[DFT (PBEsol)] CdAg2I4 in I-42m: softest optical mode frequency at q = 0 (negative if unstable) = 31.85 cm^-1
[r2SCAN meta-GGA] MgTe in Fm3̄m, no. 225: ΔHf = -1.0 eV/atom; vs expt.: MgTe (P63mc): formation enthalpy = -208 kJ/mol (powder, tabulated experimental enthalpy)
[PET-MAD-S 1.6 (machine-learned potential)] KLiCdS₂ in I4̄m2, no. 119: ΔHf = -1.3 eV/atom
[DFT-LDA] HfPdIn₂ in P4/mmm, no. 123: mean density of states in a window of roughly ±0.2 eV centred on EF = 0.402 states/eV per atom, mean Fermi speed = 6.052 10⁵ m/s